DFT results

## calcite-type vanadium borate
PBE results
atomic volume: 9 Å3/atom
lab value: volume = 8.64 Å³/atom (diffraction)

## GeO4Si (P321)
SevenNet-0 (machine-learned potential) results
atomic volume: 17 Å3/atom

## C2Li2Pd (P-3m1)
PBE results
atomic volume: 13 Å3/atom

## bismuth oxyselenide (I4/mmm)
r2SCAN+rVV10 results
atomic volume: 18 Å3/atom
lab value: volume = 18.49 Å³/atom (diffraction)

## antifluorite magnesium germanide (Fm-3m)
LDA results
atomic volume: 21 Å3/atom

## AlGa (P4/mmm), pressure: 8 GPa
LDA results
atomic volume: 15 Å3/atom

## W2Mo2S7Se (Cm), +2.4% biaxial strain in the (100) plane
PBE+D3(BJ) results
atomic volume: 18 Å3/atom

## S6SnZn5 (P3m1)
PBEsol results
atomic volume: 21 Å3/atom

## CoAs2 (Pnnm), -1% uniaxial strain along [100]
PBE results
atomic volume: 16 Å3/atom
lab value: unstrained CoAs2 (P21/c): volume = 15.42 Å³/atom (diffraction)

## bismuth oxide fluoride (R-3m), -2.4% (0001) biaxial strain
PBEsol results
atomic volume: 15 Å3/atom
lab value: unstrained BiOF (P4/nmm): volume = 14.57 Å³/atom (diffraction)

## In2PSb (P3m1), P3m1 order with 25% unlike pairs
PBE results
atomic volume: 31 Å3/atom

## Cu2TaZr (P4mm), pressure: 6 GPa
PBE results
atomic volume: 16 Å3/atom